SevenNet-l3i5+D3(BJ) (machine-learned potential) run on LaScO3 (space group P21/m) finished: volume = 16 Å³ per atom [experiment: LaScO3 (Pnma): volume 13.31 Å³/atom (diffraction)]
r²SCAN run on LuCu2O4 (space group I4_1/a) finished: volume = 11 Å³ per atom
GGA-PBEsol run on Ca2Ag6Zn (space group P-3m1) finished: volume = 20 Å³ per atom
OFR2 run on Sc3Zr (space group Pmmn) finished: volume = 24 Å³ per atom
HSE run on NaBa2O6I (space group Fm-3m) finished: volume = 14 Å³ per atom
r²SCAN run on Ga2AlSb3 (space group P6_3mc) finished: volume = 29 Å³ per atom
OFR2 run on Sr2OsRhO6 (space group R-3) finished: volume = 12 Å³ per atom
SevenNet-0 (machine-learned potential) run on K2Ni4TeSe3 (space group Amm2) (remark: doubtful: it relaxed to a cell whose proportions differ from the given one's by over 8%) finished: volume = 22 Å³ per atom
B1WC run on Pt2AgSe3 (space group P-3m1) finished: volume = 20 Å³ per atom
HSE run on La4In2O (space group I4/mmm) finished: volume = 30 Å³ per atom
r²SCAN run on Ti2Au2AlIn (space group Amm2) finished: volume = 17 Å³ per atom
MS1 run on Zr2GaN (space group R-3m) finished: volume = 16 Å³ per atom
r²SCAN run on RbAg3Se2 (space group P-3m1) finished: volume = 31 Å³ per atom [experiment: RbAg3Se2 (C2/m): volume 24.75 Å³/atom (diffraction)]
GGA-PBEsol run on FeCoRh2As4 (space group Cc) finished: volume = 14 Å³ per atom
HSE run on CoCuInBi (space group Pmn2_1) finished: volume = 18 Å³ per atom
PBEsol+D3(BJ) run on Mg3Cd3SSe5 (space group Cm) finished: volume = 26 Å³ per atom
GGA-PBEsol run on Ba2AgO2F (space group R-3m) finished: volume = 22 Å³ per atom
r²SCAN run on Nb3FeCu (space group Fmmm) finished: volume = 16 Å³ per atom
GGA-PBEsol run on SrPd2P4 (space group I4/mmm) finished: volume = 19 Å³ per atom
PET-MAD-S 1.6+D3(BJ) (machine-learned potential) run on zinc-blende CdSe (space group F-43m) finished: volume = 28 Å³ per atom [experiment: CdSe (P63mc): volume 28.05 Å³/atom (diffraction)]
GGA-PBEsol run on Ti6O2N (space group P42/mnm) finished: volume = 12 Å³ per atom
r²SCAN run on Sc5As4Se (space group I4/m) finished: volume = 20 Å³ per atom
HSE06+D3 run on HfZr2Pt2Se10 (space group C2/m) finished: volume = 24 Å³ per atom
PET-OMat-S (machine-learned potential) run on Fe2P2O7 (space group C2/m) (remark: doubtful: it relaxed to a cell whose proportions differ from the given one's by over 8%) finished: volume = 11 Å³ per atom [experiment: Fe2P2O7 (P21/c): volume 11.11 Å³/atom (298 K, diffraction)]